Calculations on TaCuAl (space group Cmmm) with PBEsol yield a N(E) within ~0.2 eV of EF of 0.422 states/eV per atom.

With r²SCAN, we obtain for trigonal Cd3MgZn2O6 (space group P31m) (ε_[11-20] = -1%, uniaxial) a cell parameter along the c axis of 5.640 Å, a calculated density of 5.858 g/cc, an average nearest-neighbor distance ⟨dNN⟩ of 2.016 Å, a shortest O–neighbor distance in the first coordination shell of 1.938 Å, a longest O bond length in the first coordination shell of 2.198 Å and an average lateral strain of 0.358 %.

Calculations on monoclinic Na6TaNbO16 (space group C2) with SevenNet-l3i5 (machine-learned potential) (remark: without LO-TO splitting) yield a highest optical phonon frequency at Γ of 935 1/cm.

Calculations on tetragonal Zn4GeSiO8 (space group I-4) with MACE-MPA-0 (machine-learned potential) yield a bulk modulus B0 of 123 GPa.

Calculations on cubic Ag3Al (space group Fm-3m) with LDA yield a N(E) within ~0.2 eV of EF of 0.254 states/eV per atom, a mean carrier speed at the Fermi energy of 13.72 10⁵ m/s, a single-crystal elastic constant C11 of 130.8 GPa, a single-crystal elastic constant C12 of 133.7 GPa and a single-crystal elastic constant C44 of 61.66 GPa.

Calculations on rhombohedral Hf3Si3N8 (space group R3) with PET-OMat-S (machine-learned potential) yield a modulus of rigidity (Hill average) of 78.69 GPa, an aggregate Young's modulus Y (VRH) of 202.8 GPa, a single-crystal elastic constant C11 of 231.7 GPa, a single-crystal elastic constant C12 of 96.42 GPa, a single-crystal elastic constant C13 of 111.8 GPa and a single-crystal elastic constant C33 of 377.2 GPa.

Calculations on trigonal Mo4SSe3Te4 (space group P3m1) (biaxial ε∥ = -0.8%, (0001) plane) with PBE+D3(BJ) yield a mean atomic volume of 21 Å^3/atom.

With PET-OMat-S (machine-learned potential), we obtain for orthorhombic ordered InP0.25As0.75 (space group Pmm2) (biaxial ε∥ = +3.6%, (001) plane) (remark: without LO-TO splitting) a highest optical phonon frequency at Γ of 275 1/cm.

With PBEsol, we obtain for rhombohedral silver ferrite (space group R-3m) (uniaxial [1-100] strain of +4.5%, laterally clamped) (remark: doubtful) a strain energy of 13.09 meV atom⁻¹.

With r2SCAN+D3(BJ), we obtain for orthorhombic tantalum pentoxide (space group Pmmn) (biaxial ε∥ = -1.5%, (100) plane) a hole effective mass mh* harmonically averaged over directions of 2.134 m0.

Calculations on a sheet of ZrS2 with PBE+SOC yield an electron affinity χ of 5.3 eV.

Calculations on BiNbAs2Cl2 (space group P-6m2) with PBE+D3(BJ) yield a calculated bandgap energy of 0.0 eV.

Calculations on hexagonal ordered PdSe0.5Te0.5 (space group P-6m2) (biaxial ε∥ = -2%, (0001) plane) with PBE yield a min. optical phonon freq. at Γ (imag. as negative) of 86.82 1/cm.

Calculations on MgZnO2 (space group Pmmn) (+1% biaxial strain in the (010) plane) with PBEsol yield a mean atomic volume of 10 Å^3/atom.

With LDA, we obtain for cubic potassium hexafluorosilicate (space group Fm-3m) (biaxial ε∥ = +1%, (111) plane) a strain energy of 0.086 meV atom⁻¹ and a mean in-plane normal stress in the tension-positive convention of 0.526 GPa.

Calculations on trigonal YGaN2 (space group P3m1) with LDA (remark: without LO-TO splitting) yield a highest optical phonon frequency at Γ of 646 1/cm.

Calculations on LiVO3 (space group R-3) with MACE-MPA-0 (machine-learned potential) yield a mean atomic volume of 10 Å^3/atom.

With PBEsol, we obtain for tetragonal ordered In0.5Al0.5Sb (space group P-4m2) a polycrystalline longitudinal elastic wave velocity vl of 4.016 km s⁻¹, an aggregate shear-wave velocity VS of 2.210 km s⁻¹ and a θD from the mean sound velocity of 231.4 K.

Calculations on monoclinic NbTiV2O8 (space group Pm) with WC yield a mean atomic volume of 10 Å^3/atom.

With PBE+D3(BJ), we obtain for trigonal ordered ZrS1.5Se0.5 (space group P3m1) an E_f of -1.6 eV per atom.

Calculations on tetragonal ZnInAlS4 (space group I-4) with PET-MAD-S 1.6+D3(BJ) (machine-learned potential) yield a modulus of rigidity (Hill average) of 25.82 GPa, an aggregate Young's modulus Y (VRH) of 65.69 GPa, a single-crystal elastic constant C11 of 67.06 GPa, a single-crystal elastic constant C12 of 43.17 GPa, a single-crystal elastic constant C13 of 35.09 GPa and a single-crystal elastic constant C33 of 72.01 GPa.

Calculations on WMoCo6 (space group P-6m2) with WC yield a N(E) within ~0.2 eV of EF of 0.883 states/eV per atom, a DOS spin polarization near EF of -2.71 % and a highest spin magnetic moment among all atomic sites of 0.263 μ_B.

Calculations on cubic YbAu2In (space group Fm-3m) (biaxial ε∥ = -0.75%, (111) plane) with PBEsol yield a N(E) within ~0.2 eV of EF of 0.372 states/eV per atom, a mean carrier speed at the Fermi energy of 9.968 10⁵ m/s, a strain energy of 1.083 meV atom⁻¹ and a mean in-plane normal stress in the tension-positive convention of -1.172 GPa.

With PBEsol, we obtain for SrSnMoO6 (space group P312) an E_f of -2.2 eV per atom.

Calculations on monoclinic TaNbV2O10 (space group Pm) (biaxial ε∥ = +2.4%, (100) plane) with r²SCAN yield a strain perpendicular to the (100) plane of -2.284 %.

Calculations on In3Al2P5 (space group I-4m2) (+2% biaxial strain in the (001) plane) with r2SCAN+D4 yield a hole effective mass mh* harmonically averaged over directions of 0.266 m0.

With r²SCAN, we obtain for monoclinic TaNS (space group C2/m) a mean bond length between the S site and its 2 nearest neighbours of 2.531 Å.

Calculations on Ba2TiSnO6 (space group P4/mmm) (-1.5% biaxial strain in the (001) plane) with CHGNet 0.3.0 (machine-learned potential) yield a mean atomic volume of 14 Å^3/atom.

Calculations on rocksalt gallium nitride (space group Fm-3m) with r²SCAN (remark: without LO-TO splitting) yield a highest optical phonon frequency at Γ of 264 1/cm. Measurements on GaN (F-43m) find a highest zone-centre phonon of 552 cm⁻¹.

Calculations on KScTi2O6 (space group Amm2) with PBE yield a mean atomic volume of 12 Å^3/atom.

Calculations on monoclinic CoNi3SiGe3 (space group Pm) (applied [100]–[010] shear of +6.75%) with PBE yield a N(E) within ~0.2 eV of EF of 0.329 states/eV per atom, a strain energy of 23.16 meV atom⁻¹ and a shear stress of 8.237 GPa.

With Stillinger-Weber (force field), we obtain for a two-dimensional structure of tungsten diselenide (in-plane εxx = εyy = +4%) a min. optical phonon freq. at Γ (imag. as negative) of 174.5 1/cm.